Computed values

With SOGGA, we obtain for C3I6 in P-1 (remark: doubtful) a hole mass (harmonic mean over directions) of 1.104 m_e.
With r2SCAN, we obtain for Fe5BPb2 in I4/mcm a density of 9.596 g/cm³, a mean distance to the nearest neighbour of 2.298 Å, a lattice constant a of 10.55 Å, a lattice constant c of 4.379 Å and a mean distance from the Pb site to its 10 nearest neighbours of 2.924 Å.
Calculations on NbIr in Pnma with OFR2 yield a density of states within about 0.4 eV of the Fermi level of 0.737 states/eV per atom.
With r2SCAN, we obtain for YbRuSe3 in Pnma a density of 8.183 g/cm³, a mean distance to the nearest neighbour of 2.579 Å, a lattice constant a of 6.903 Å, a lattice constant b of 9.325 Å, a lattice constant c of 6.444 Å and a mean distance from the Se site to its first shell of neighbours of 2.603 Å.
With r²SCAN+D3(BJ), we obtain for In2Al2Ga2Te5Se in Cm (+4.5% uniaxial strain along [010]) a volume of 32 Å³/atom.
With PET-OMat-S (machine-learned potential), we obtain for HfTiSiGe in P2_1/m a formation energy of -0.7 eV/atom.
Calculations on HfTaV2Ge2 in P4mm with LDA yield a density of states within about 0.2 eV of the Fermi level of 0.395 states/eV per atom.
As measured, Mo (Im-3m) has a band gap of 0 eV (a metal, no gap). With LDA, we obtain for Mo in I4/mmm a calculated band gap of 0.0 eV.
Calculations on HfPd2Co in P4/mmm with LDA yield an orbital moment of the most magnetic element of 0.056 μB.
Calculations on NbHf2Te3SSe2 in Cm with HSE06+D3(BJ) yield a density of states within about 0.2 eV of the Fermi level of 0.301 states/eV per atom.
With SevenNet-0 (machine-learned potential), we obtain for Sb4N6Se in Pnnm a lowest optical phonon at the zone centre (negative if imaginary) of -44.69 cm⁻¹.
In experiments on unstrained C6H2Cl2O4 (P21/c), the volume is 12.31 Å³/atom (100 K, diffraction). Calculations on C6H2Cl2O4 in P2_1/c (+1% (001) biaxial strain) with r²SCAN+D3(BJ) yield a volume of 12 Å³/atom.
Calculations on BaCaAl2Bi4 in Imma with PET-OMAD-S (machine-learned potential) (remark: without LO-TO splitting) yield a highest zone-center phonon frequency of 269 cm-1.
With HLE16, we obtain for C6H14O5 in C2 (at 3 GPa) a hole mass (harmonic mean over directions) of 2.828 m_e.
With r2SCAN, we obtain for TaWIr6 in P-6m2 a density of states within about 0.2 eV of the Fermi level of 0.453 states/eV per atom.
With r²SCAN+D3(BJ), we obtain for α-N in Pa-3 (at 2 GPa) a volume of 16 Å³/atom.
With HSE06, we obtain for CdHg3S4 in R3m (uniaxial strain ∥ [11-20]: +1.2%) a calculated smallest direct gap of 0.672 eV.
Calculations on Mg8SeTe7 in Fmm2 with r2SCAN yield a mean electron effective mass of 0.22 m_e.
With PBEsol, we obtain for Ba3V2O6 in I4/mmm (remark: doubtful: two programs disagree under PBEsol) a largest spin moment on one atom of 1.087 μB.
With PBE0, we obtain for SiSn in P-3m1 (uniaxial strain ∥ [11-20]: -2%) (remark: doubtful) a calculated band gap of 1.3 eV.
With r2SCAN, we obtain for Ca2Cr2O5 in P4/mmm (remark: not the ground state) a volume of 12 Å³/atom.
Calculations on Ta4WMo3 in C2/m with r2SCAN yield a density of 14.85 g/cm³, a mean distance to the nearest neighbour of 2.782 Å, a lattice constant a of 9.119 Å, a lattice constant b of 6.445 Å, a lattice constant c of 10.18 Å and a β of the conventional cell of 116.6 °.
With MS1, we obtain for TlHgF3 in Pm-3m a calculated band gap of 1.5 eV.
Calculations on SrTlO6Br in P312 with MACE-MPA-0 (machine-learned potential) yield a lowest optical phonon at the zone centre (negative if imaginary) of 58.11 cm⁻¹.